Computed values

According to r2SCAN meta-GGA, rock-salt YN (-1.5% biaxial strain parallel to (111), zero out-of-plane strain) has a calculated minimum direct band gap of 0.873 eV. Experiment gives unstrained YN (Fm-3m) a smallest direct gap of 1.45 eV (powder, optical absorption edge).
At the revM11 level, ordered Hg0.75Mg0.25S0.5Se0.5 (Cmm2) shows a calculated minimum direct band gap of 5.345 eV.
At the rVV10 level, C6H4ClNO2 (P1) shows a calculated minimum direct band gap of 3.224 eV.
According to HSE06 hybrid DFT, Au2HgSiSeTe3 (P1) (at the lattice parameters of Ag2HgSiSeTe3) has a calculated minimum direct band gap of 0.668 eV.
According to TASK, BaSr3O8 (Pmm2) (+2.25% shear strain between [001] and [100]) has a calculated minimum direct band gap of 4.413 eV.
According to r2SCAN meta-GGA, Ca2CoBiO6 (C2/m) has a calculated minimum direct band gap of 0.626 eV.
At the HSE06 hybrid DFT level, ordered InAs0.5Sb0.5 (Aem2) shows a calculated minimum direct band gap of 0.189 eV. When InAs0.5Sb0.5 (alloy, zinc blende, F-43m) is measured, the band gap is 0.11 eV (film, 5 K, magneto-infrared transmission).
At the HISS+SOC level, PtIn2GeO6 (R3) (+3.6% uniaxial deformation along [0001], cell otherwise fixed) (remark: doubtful: the cell isn't fully relaxed) shows a calculated minimum direct band gap of 1.120 eV and a uniaxial tensile stress (negative in compression) of 16.40 GPa.
At the MGGAC level, KPbCoH6 (Cm) shows a calculated minimum direct band gap of 2.398 eV.
According to HISS, Ge4Si7C (P3m1) (biaxially strained by +0.75% in the (0001) plane) has a calculated minimum direct band gap of 0.184 eV, a ΔE vs. the undeformed cell of 1.558 meV atom⁻¹ and a half-trace of the in-plane stress tensor (compression negative) of 1.723 GPa.
According to DD-r2SCANH, NaClF6 (R-3) has a calculated minimum direct band gap of 6.251 eV and a median optical excitation energy of 9.980 eV.
According to HSE06 hybrid DFT, ordered Fr2MgSe1.5S0.5 (Cm) has a calculated minimum direct band gap of 3.087 eV.